First-principles data

Compound	Space group	Case	Functional	Volume [Å³ per atom]	lab value
RuMo2	I4/mmm, No. 139	-	PET-OMAD-S (machine-learned potential)	14.9	-
Ca2SCl2	P-3m1	-	DFT (LDA)	23.8	-
Cd4SSe2Te	I-42m	-	DFT-HSE06	29.5	-
Zn2Pt3V	P4/mmm, No. 123	-	r²SCAN-L	14.5	-
gamma''-Ni3Nb	-	[001] axis strained uniaxially by +1%	PET-OMat-S (machine-learned potential)	12.4	unstrained Ni3Nb (I4/mmm): volume 12.14 Å³/atom (diffraction)
rock-salt ScN	Fm-3m	-	DFT-r2SCAN	11.5	volume 10.94 Å³/atom (diffraction)
Te2As2Se	C2/m, No. 12	-	PET-OMAD-S+D3(BJ) (machine-learned potential)	24.1	-
ordered Mg0.25Cd0.75S	P-43m, No. 215	-	DFT-r2SCAN	24.7	-
MoNb2TaP4	Pmm2, No. 25	-	PET-OMat-S (machine-learned potential)	15.7	-
BiSbTe2Br2	Pm, No. 6	-	MACE-MPA-0+D3(BJ) (machine-learned potential)	34.2	-
Mg2C3	C2/m, No. 12	-	DFT-r2SCAN	10.8	-
Ge5S4Te	R-3m	-	DFT-HSE06	20.9	-
ReO3	P6_322, No. 182	-	MS1	11.5	ReO3 (Pm-3m): volume 13.02 Å³/atom (diffraction)
Ir2Ta2La	I4/mmm, No. 139	-	DFT-r2SCAN	21.3	-
MgZnCdSnSe4	I-4	-	DFT-PBEsol	28.1	-
TaMo2TiSi4	Pmm2, No. 25	[010] axis strained uniaxially by -3%	MS1	14.7	-
CuAu3	Cmmm, No. 65	-	MACE-MPA-0 (machine-learned potential)	16.8	CuAu3 (Pm-3m): volume 15.76 Å³/atom (diffraction)
ordered BiSI0.25Cl0.75	P3m1, No. 156	-	rVV10	30.1	-
CaH2CdO2Cl2	P3m1, No. 156	-	BEEF-vdW	16.9	-
AgTa	C2/m, No. 12	-	vdW-DF-cx	17.0	-
Au4SnSiBi4	Pm	-	DFT-HSE06	26.2	-
Ag3Sc2	I4/mmm, No. 139	under an applied pressure of 5 GPa	DFT-PBEsol	17.8	-
AcCuF6	C2/m	at 7.5 GPa	DFT-PBEsol	11.8	-
Ba2CN2BrI	Cm, No. 8	-	DFT-r2SCAN	29.3	-